Ga4As3Bi (Pmm2) by CHGNet 0.3.0 (machine-learned potential) (remark: without LO-TO splitting) → highest optical phonon frequency at Γ 171 cm-1
hcp Ta (P63/mmc) by EAM (force field) (remark: doubtful: it relaxed to a cell whose proportions differ from the given one's by over 8%; without LO-TO splitting) → highest optical phonon frequency at Γ 127 cm-1
BaSn5 (P6/mmm) by GGA-PBE (remark: without LO-TO splitting) → highest optical phonon frequency at Γ 120 cm-1
La2S2Te (P-3m1) by GGA-PBE (remark: without LO-TO splitting) → highest optical phonon frequency at Γ 242 cm-1
antiperovskite Sc3InN (Pm-3m), -4.5% biaxial strain in the (001) plane, other dimensions held by GGA-PBEsol (remark: without LO-TO splitting) → highest optical phonon frequency at Γ 621 cm-1
zircon-type LuPO4 by GGA-PBEsol (remark: without LO-TO splitting) → highest optical phonon frequency at Γ 1041 cm-1; vs experiment: highest zone-centre phonon 1067 cm⁻¹ (295 K, micro-Raman)
MnB2 (P6/mmm) by vdW-DF-cx (remark: not the ground state; without LO-TO splitting) → highest optical phonon frequency at Γ 872 cm-1
PtCoGeSi (Pmn21) by MACE-MPA-0 (machine-learned potential) (remark: without LO-TO splitting) → highest optical phonon frequency at Γ 413 cm-1
TiN, -0.75% uniaxial strain along [110] by MEAM (force field) (remark: without LO-TO splitting) → highest optical phonon frequency at Γ 482 cm-1
antiperovskite Y3InC by PET-OMat-S (machine-learned potential) (remark: without LO-TO splitting) → highest optical phonon frequency at Γ 317 cm-1
InAlAs2 (Pmn21), on the lattice of GaAlAs2 by GGA-PBE (remark: without LO-TO splitting) → highest optical phonon frequency at Γ 391 cm-1
ZnAl2O4 spinel (Fd-3m) by GGA-PBEsol (remark: without LO-TO splitting) → highest optical phonon frequency at Γ 755 cm-1; vs experiment: highest zone-centre phonon 758 cm⁻¹ (single crystal, Raman)